First-principles data

ordered Sc₀.₅Al₀.₅N (space group P4/mmm), -0.8% biaxial strain in the (100) plane
functional: r2SCAN+D3(BJ)
computed bandgap: 1.04 eV

SiPt (space group I-4m2), on the lattice of SiSn
functional: GGA-PBEsol
nearest-neighbor distance averaged over all atoms: 2.755 Å
average Pt-site bond length (6 nearest neighbors): 2.834 Å

TlKI₂ (space group P-3m1)
functional: GGA-PBE
a-axis length: 4.957 Å
c-axis length: 8.590 Å
crystallographic density D_x: 4.517 g/cm³
nearest-neighbor distance averaged over all atoms: 3.578 Å

In₂NSb (space group P-4m2)
functional: vdW-DF-C09
mean atomic volume: 24.3 A^3/atom

NbTaLaYO₈ (space group P2)
functional: GGA-PBEsol
average electron effective mass: 2.87 m_e

ordered Mg₀.₂₅Cd₀.₅Zn₀.₂₅O (space group Pm), +1.6% biaxial strain in the (100) plane
functional: GGA-PBEsol
average electron effective mass: 0.14 m_e

VLiCs₂S₄ (space group Fddd), +2.4% uniaxial strain along [010]
functional: GGA-PBEsol
average electron effective mass: 1.52 m_e

CaFCl (space group P4/nmm), -0.75% biaxial strain in the (001) plane
functional: DFT-LDA
mean atomic volume: 15.7 A^3/atom
lab value: unstrained CaFCl (P4/nmm): volume 17.23 Å³/atom (diffraction)

silicon dioxide (SiO₂) (space group P6₃22), +1.2% biaxial strain in the (0001) plane
functional: non-SCC DFTB (tight binding)
minimum optical phonon frequency ω_min at the Γ point (imaginary modes negative): -30.16 cm⁻¹

Ga₄N₂PAs (space group I-42m), +3% biaxial strain in the (110) plane
functional: r2SCAN meta-GGA
mean atomic volume: 16.7 A^3/atom

rutile-type nickel difluoride, +1.6% uniaxial strain along [110], other dimensions held
functional: GGA-PBEsol
nearest-neighbor distance averaged over all atoms: 1.996 Å
shortest center-to-vertex distance in the Ni coordination polyhedron: 1.987 Å
longest Ni bond length in the first coordination shell: 2.016 Å

h-boron nitride, at 4 GPa
functional: rev-vdW-DF2
a-axis length: 2.501 Å
c-axis length: 6.083 Å
crystallographic density D_x: 2.502 g/cm³
nearest-neighbor distance averaged over all atoms: 1.444 Å
shortest center-to-vertex distance in the B coordination polyhedron: 1.444 Å
longest B bond length in the first coordination shell: 1.444 Å
lab value: BN (hexagonal (h-BN), P63/mmc) at ambient pressure: a = 2.504, c = 6.661 Å; BN (hexagonal, P63/mmc) at ambient pressure: density 2.3 g/cm³ (theoretical full density)

orthorhombic NiTiSi, -1.5% biaxial strain in the (010) plane, other dimensions held
functional: SevenNet-l3i5 (machine-learned potential)
strain-induced change in total energy: 7.047 meV per atom
mean in-plane normal stress in the tension-positive convention: -5.891 GPa

As3N5 (space group Imm2), -1.2% biaxial strain in the (100) plane
functional: PBEsol+D3(BJ)
average electron effective mass: 0.27 m_e

CuAg₂Mo₂ (space group I4mm)
functional: RPBE
mean atomic volume: 16.0 A^3/atom

ordered BiIn₀.₅Ga₀.₅O₃ (space group P-6m2), on the lattice of Lu2InGaO6
functional: GGA-PBE
computed smallest valence-to-conduction band gap at the same k-point: 2.092 eV

ordered Ge₀.₂₅Si₀.₇₅ (space group Imm2), +1.5% biaxial strain in the (010) plane
functional: PBE0@PBE
computed bandgap: 1.46 eV

cubic BZO (space group Pm-3m), +4.5% biaxial strain in the (001) plane
functional: HSE06@PBE
computed smallest valence-to-conduction band gap at the same k-point: 4.905 eV
lab value: unstrained BaZrO3 (cubic perovskite, Pm-3m): smallest direct gap 5.3 eV (Γ-Γ)

ordered Sc₀.₅Ga₀.₅N (space group P3m1)
functional: SCAN
remark: doubtful: it includes the strain energy of another functional's geometry
enthalpy of formation: -1.17 eV per atom

Pd₃Si₂ (space group P-6m2)
functional: GGA-PBEsol
density of electronic states g(E) within roughly 0.2 eV on either side of the Fermi level: 0.469 states/eV per atom

HgPt₂Te₃ (space group P-3m1), -3% biaxial strain in the (0001) plane
functional: DFT-LDA
density of electronic states g(E) within roughly 0.4 eV on either side of the Fermi level: 0.229 states/eV per atom

ordered MgS₀.₅Te₀.₅ (space group P3m1), +2.4% biaxial strain in the (11-20) plane
functional: GGA-PBE
remark: without LO-TO splitting
highest optical phonon frequency at Γ: 318 cm⁻¹

Co₂BeO₃ (space group Imm2)
functional: SevenNet-l3i5 (machine-learned potential)
mean atomic volume: 10.5 A^3/atom

ordered Hf₀.₅Zr₀.₅MoO₄ (space group C222)
functional: GGA-PBEsol
magnetic moment: 0.29 μB per atom